Simulation summary

According to GGA-PBEsol, ordered K1.5Li1.5P0.5As0.5 (R3m, No. 160) ((0001) biaxial strain, ε = +0.8%) has a (0001) out-of-plane strain of -0.480 %.

At the PET-MAD-S 1.6 (machine-learned potential) level, AlCa3 (Fm-3m, No. 225) shows a Voigt–Reuss–Hill shear modulus of 14.27 GPa, a Hill-averaged Young's modulus of 36.74 GPa, an elastic stiffness constant C11 of 36.87 GPa, an elastic stiffness constant C12 of 24.79 GPa, an elastic stiffness constant C44 of 25.05 GPa and a Poisson's ratio (Voigt–Reuss–Hill average) of 0.287.

At the GGA-PBEsol level, ClLi4P (R-3m, No. 166) ((0001) biaxial strain, ε = +2%) shows a lattice parameter a of 4.290 Å, a lattice constant c of 20.96 Å, a ρ_calc of 1.404 g/cm3, an average nearest-neighbour interatomic distance of 2.464 Å, a smallest first-neighbour distance of phosphorus of 2.345 Å and a d_max from P to its first coordination shell of 2.509 Å.

At the GGA-PBEsol level, Ga2NbNi9 (P4/mmm, No. 123) ((001) biaxial strain, ε = +1%) shows an atomic volume of 11.3 Å^3/atom.

According to r²SCAN, Cr2O9Sr3V (P63/mmc, No. 194) has a net magnetization of 0.00 Bohr magnetons per atom.

At the r²SCAN level, Ta3N5 (tantalum(V) nitride) (Imm2, No. 44) ((001) biaxial strain, ε = -1.5%) shows a theoretical bandgap energy of 1.58 eV.

At the r²SCAN level, TiAu (Pm-3m) (on the lattice of TiZn) shows an elastic stiffness constant C12 of 255.7 GPa, an elastic stiffness constant C44 of 117.7 GPa, a highest spin magnetic moment among all atomic sites of 0.773 μB and a Poisson's ratio (Voigt–Reuss–Hill average) of 0.420. When unstrained TiAu (orthorhombic Pmma) is measured, the ordered moment is 0.15 μB (for Ti, neutron diffraction).

At the GGA-PBE level, GeNi3Pd3Si2 (P-6, No. 174) ((0001) biaxial strain, ε = -3%) shows a theoretical bandgap energy of 0.00 eV.

According to PBE0@PBE, ordered Mg0.375Zn0.625S0.125Se0.875 (Pm, No. 6) ((010) biaxial strain, ε = -1.5%) has a theoretical bandgap energy of 3.35 eV.

According to PET-MAD-S 1.6 (machine-learned potential), rock-salt lanthanum phosphide has a bulk elastic modulus of 78 GPa. In the lab, it shows a bulk modulus of 67 GPa.

At the GGA-PBEsol level, ordered Zr0.8Ti0.2O2 (R-3m, No. 166) shows a formation energy per atom of -3.35 eV atom⁻¹.

According to GGA-PBEsol, O6TiY3 (P-62m, No. 189) ((0001) biaxial strain, ε = +2%) has a net magnetization of 0.08 Bohr magnetons per atom.